DFT results

Calculations on the point defect C(O) in rhombohedral Ca4IrO6 [R-3c] (1 out of 24) with MACE-MPA-0+D3(BJ) (machine-learned potential) yield a substitutional energy of 5.7 eV.
Calculations on cubic Ca6Si2NF [Fm-3m] with PET-MAD-S 1.6 (machine-learned potential) yield a volume per atom of 22 Å³ per atom.
Calculations on the (001) surface of anti-B-sesquioxide-type Mg3N2 [C2/m] (10.6 Å film) with hybrid DFT (HSE06) yield a computed band gap of 0.5 eV. Experimentally, bulk Mg3N2 (Ia-3) has a band gap of 2.8 eV.
With mTASK, we obtain for a rhenium atom occupying a selenium lattice site (site 1 of 2) in ε-indium(II) selenide [P-6m2] (1 in 16) a computed largest gap near EF of 0.580 eV and a computed E_LUMO − E_HOMO of 0.580 eV. Measurements on undoped InSe (P-6m2) find a band gap of 1.31 eV (4 K, near-band-edge photoluminescence peak).
With PBEsol+DMFT, we obtain for a (0001)-oriented film of Pt2Cu (roughly 13 Å in thickness, outermost Pt sites occupied by Pd) a computed band gap of 0.0 eV.
With PET-OMAD-S (machine-learned potential), we obtain for the point defect Cd(Ti) (7-fold site) in monoclinic Ti3B4 [C2/m] (1 out of 15) a substitutional energy of 3.5 eV.
With DFT (r2SCAN), we obtain for the point defect Ag(Cu) in Heusler HfCu2Al (1 out of 16) a D(E) averaged from about 0.4 eV below to about 0.4 eV above EF of 0.282 states/eV per atom.
With DFT (PBEsol), we obtain for the (001) surface of orthorhombic LiLaGe2 [Pnma] (5.4 Å slab) an electron affinity (EA) of 3.2 eV.